Calculated properties

With LDA, we obtain for HfSnS3Se in Cm a cell volume per atom of 22 Å^3/atom.
With rigid-ion Morse (force field), we obtain for ordered Si0.75Ge0.25O2 in C2 a cell volume per atom of 14 Å^3/atom.
Experimentally, NaCrSe2 (R-3m) has a volume of 20.50 Å³/atom (300 K, diffraction). Calculations on NaCrSe2 in R-3m with r2SCAN yield a cell volume per atom of 21 Å^3/atom.
Calculations on Ta2NbGe3Si3 in C2 with MACE-MPA-0 (machine-learned potential) yield a cell volume per atom of 15 Å^3/atom.
Calculations on IrWO5 in Amm2 with PET-OMat-S (machine-learned potential) yield a cell volume per atom of 14 Å^3/atom.
Experimentally, SnO (P4/nmm) has a volume of 17.48 Å³/atom (diffraction). With PBE+D3(BJ), we obtain for alpha-SnO in P4/nmm a cell volume per atom of 17 Å^3/atom.
In the lab, Sn (I41/amd) shows a volume of 27.06 Å³/atom (298 K, diffraction). Calculations on hexagonal diamond Sn with GFN1-xTB (tight binding) yield a cell volume per atom of 35 Å^3/atom.
With PBE, we obtain for Al6P5As in Pmm2 a cell volume per atom of 21 Å^3/atom.
With r2SCAN, we obtain for ordered Ta0.5Nb0.5O2 in Pmmm a cell volume per atom of 12 Å^3/atom.
With SevenNet-0 (machine-learned potential), we obtain for MnNiTiO4 in Imma (remark: not the ground state) a cell volume per atom of 11 Å^3/atom.
With PBE, we obtain for TiNiAl2 in I4/mmm a cell volume per atom of 14 Å^3/atom.
With PBEsol, we obtain for AlIn2As3 in Cmc21 a cell volume per atom of 26 Å^3/atom.
Calculations on MgZn2S2Se in I-4m2 with PBE yield a cell volume per atom of 22 Å^3/atom.
As measured, ScN (Fm-3m) has a volume of 11.46 Å³/atom (diffraction). Calculations on layered hexagonal ScN with PBEsol yield a cell volume per atom of 13 Å^3/atom.
With MEAM (force field), we obtain for PtNi2 in Immm a cell volume per atom of 12 Å^3/atom.
Calculations on ordered Al0.75Ga0.25BNAs in P-6m2 with PBE+D3(BJ) yield a cell volume per atom of 15 Å^3/atom.
With r2SCAN, we obtain for Ba2TiNbS6 in P-3m1 a cell volume per atom of 23 Å^3/atom.
As measured, NaTaO3 (Pnma) has a volume of 11.74 Å³/atom (diffraction). With r2SCAN+D3(BJ), we obtain for NaTaO3 in R-3 a cell volume per atom of 13 Å^3/atom.
Calculations on NaW7 in P-4m2 with PET-OMAD-S (machine-learned potential) yield a cell volume per atom of 16 Å^3/atom.
Calculations on LiNO3 in R-3c with revPBE+D3(BJ) yield a cell volume per atom of 10 Å^3/atom.
With PET-MAD-S 1.6 (machine-learned potential), we obtain for PbSi3C2Ge2 in Pm (remark: doubtful: it relaxed to a cell whose proportions differ from the given one's by over 8%) a cell volume per atom of 17 Å^3/atom.
With PBE+D3(BJ), we obtain for CuSn3O4 in Pmm2 a cell volume per atom of 17 Å^3/atom.
Measurements on CaSnO3 (Pm-3m) find a volume of 10.97 Å³/atom (diffraction). Calculations on cubic CaSnO3 with PBEsol yield a cell volume per atom of 13 Å^3/atom.
Calculations on ordered Sc0.75Ga0.5Al0.75BN3 in P3 with MACE-MPA-0 (machine-learned potential) yield a cell volume per atom of 10 Å^3/atom.